According to r²SCAN, monoclinic Ge5 Rh10 Ti1 (space group Pm) has a cell volume per atom of 14.1 Å³/atom. At the PET-OMAD-S+D3(BJ) (machine-learned potential) level, monoclinic C7H3IN4 (space group P21) (remark: without LO-TO splitting) shows a maximum zone-center phonon frequency (no LO-TO splitting) of 3113 1/cm. At the LDA level, triclinic C26H10F2N4S2 (space group P-1) shows a theoretical lowest direct band-gap energy E_dir of 0.389 eV. At the PBEsol level, tetragonal ordered Si0.5Sn0.5 (space group P4122) (applied [100]–[001] shear of +1.8%) shows an energy difference ΔE with respect to the unstrained lattice of 0.964 meV per atom and a τ of 0.657 GPa. At the HSE06 level, monoclinic B2 Ba2 Ca1 Se6 (space group C2/m) shows a theoretical lowest direct band-gap energy E_dir of 2.640 eV and a direction-averaged hole mass m_h (harmonic mean) of 0.563 m_e. According to PET-OMat-S (machine-learned potential), Mg5VO6 (space group C2/m) (remark: without LO-TO splitting) has a maximum zone-center phonon frequency (no LO-TO splitting) of 549 1/cm. According to r²SCAN, orthorhombic Pb4 S1 Se4 Sr1 (space group Immm) (-2% isotropic strain within the (100) plane) has a cell volume per atom of 28.5 Å³/atom. According to PBEsol, rhombohedral Cu1 S2 Sc1 (space group R-3m) has a formation energy of -1.22 eV atom⁻¹. At the r2SCAN+D3(BJ) level, monoclinic Nb1 Pt2 S4 Se2 (space group C2/m) (pressure: 4.5 GPa) shows a cell volume per atom of 18.6 Å³/atom. At the WC level, NiMgAs (space group F-43m) (on the lattice of NiZnAs) shows a DOS near E_F (about ±0.2 eV) of 0.489 states/eV per atom, an avg. Fermi velocity v_F of 6.142 10⁵ m/s and a maximum atom-resolved spin moment of 0.000 Bohr magnetons. At the rev-vdW-DF2 level, orthorhombic O2 Se1 (space group Pmc21) (-2% isotropic strain within the (010) plane) (remark: doubtful: it relaxed to a cell whose proportions differ from the given one's by over 8%) shows a cell volume per atom of 13.9 Å³/atom. As measured, unstrained O2 Se1 (P42/mbc) has a volume of 14.58 Å³/atom (139 K, diffraction). At the HSE06 level, orthorhombic ordered Cd0.2Hg0.8Se0.2Te0.8 (space group Imm2) (-1% isotropic strain within the (001) plane) shows a cell volume per atom of 33.8 Å³/atom. At the WC level, tetragonal Al4 Co1 Ir2 (space group P4/mmm) shows a net spin moment of 0.07 Bohr magnetons per atom. At the HSE06 level, orthorhombic Al3 Nb1 O7 (space group Pnma) (remark: doubtful: the cell is unstable against strain in DFT) shows a bulk elastic modulus of 61 GPa. According to SevenNet-0 (machine-learned potential), rhombohedral Ge1 Ni3 Pd1 Si3 (space group R3) (+2% strain applied along the [11-20] axis) has an energy difference ΔE with respect to the unstrained lattice of 0.864 meV per atom and a uniaxial stress σ (positive in tension) of 1.046 GPa. At the MACE-MPA-0 (machine-learned potential) level, orthorhombic Ca1 Rh1 Se3 (space group Cmcm) (+1% isotropic strain within the (001) plane) shows an energy difference ΔE with respect to the unstrained lattice of 1.323 meV per atom and an average in-plane stress (σ_xx + σ_yy)/2 (tensile > 0) of 0.984 GPa. According to PBEsol, orthorhombic Gd2 Ni1 Zn3 (space group Pmm2) (-0.75% strain applied along the [010] axis) has a DOS near E_F (about ±0.2 eV) of 0.814 states/eV per atom, an electron spin polarization in an energy window around E_F of 1.57 %, a maximum atom-resolved spin moment of 6.846 Bohr magnetons, an energy difference ΔE with respect to the unstrained lattice of 0.352 meV per atom and a uniaxial stress σ (positive in tension) of -0.575 GPa. At the MS-B86bl level, FeCoPd6 (space group P4/mmm) (-2.25% biaxial strain in the (001) plane, other dimensions held) shows a DOS near E_F (about ±0.2 eV) of 0.760 states/eV per atom, an electron spin polarization in an energy window around E_F of -31.41 % and a maximum atom-resolved spin moment of 3.338 Bohr magnetons. At the r²SCAN level, rhombohedral Al3 In4 P6 Sb1 (space group R3m) shows a formation energy of -0.43 eV atom⁻¹. According to LDA, Sn2Te3 (space group R-3m) (+3% biaxial strain in the (0001) plane) has a DOS near E_F (about ±0.2 eV) of 0.431 states/eV per atom and an average in-plane stress (σ_xx + σ_yy)/2 (tensile > 0) of 1.108 GPa. According to PBEsol, orthorhombic Co4 Si1 V3 (space group Pmmm) has a cell volume per atom of 11.3 Å³/atom. According to SevenNet-0 (machine-learned potential), monoclinic In1 N8 Sc6 Y1 (space group C2/m) has a bulk elastic modulus of 194 GPa. At the PBEsol+DMFT level, tetragonal Co3 Cu2 Ni1 (space group P4mm) (+0.5% isotropic strain within the (001) plane) shows a largest screened d-shell local moment in the paramagnetic phase of 1.076 Bohr magnetons, a largest instantaneous d-shell moment m_inst of 1.660 Bohr magnetons and a quasiparticle mass enhancement 1/Z of 2.482. At the HSE06 level, tetragonal Be1 Hg2 Te4 Zn1 (space group P-4m2) shows a C33 of 68.00 GPa, a C44 of 28.52 GPa, a Voigt-Reuss-Hill Poisson ratio ν_VRH of 0.301, an isotropic aggregate V_P of 3.333 km s⁻¹, an aggregate shear-wave velocity V_S of 1.779 km s⁻¹ and a Debye characteristic temperature from elastic data of 190.1 K. According to HSE06+D3(BJ), TaNbSe (space group I4mm) (remark: doubtful: it includes the strain energy of another functional's geometry) has a formation energy of -0.62 eV atom⁻¹. According to RPA@r2SCAN, tetragonal Al3 Ni2 (space group I4/mmm) has a formation energy of -0.47 eV atom⁻¹. Experiment gives Al3 Ni2 (hexagonal, P-3m1) a formation enthalpy of -282.4 kJ/mol (298 K). At the HSE06 level, rutile-type IrO2 (remark: doubtful: it includes the strain energy of another functional's geometry) shows a formation energy of -0.76 eV atom⁻¹. Experiment gives it a formation enthalpy of -249.4 kJ/mol, or -0.8615 eV/atom. At the SG4 level, In5Ga2N7 (space group R3m) shows a wavenumber of the lowest-lying optical phonon at the Brillouin zone centre (negative if imaginary) of 39.67 1/cm. According to HSE12s, hexagonal As1 C2 Sn1 Ta4 (space group P-6m2) has a DOS near E_F (about ±0.2 eV) of 0.322 states/eV per atom. At the PBEsol level, Fe3B (space group Pnma) shows a net spin moment of 1.23 Bohr magnetons per atom. According to r²SCAN, monoclinic As2 Au1 In1 (space group C2/m) (-1.6% isotropic strain within the (001) plane) has a cell length a of 11.39 angstrom, a unit cell dimension b of 3.627 angstrom, a c lattice constant of 4.474 angstrom, a density ρ of 8.661 g/cm³, a ⟨d_NN⟩ of 2.580 angstrom and a shortest As nearest-neighbour distance of 2.460 angstrom. At the r²SCAN level, RbAlS2 (space group C2/c) shows a formation energy of -1.53 eV atom⁻¹.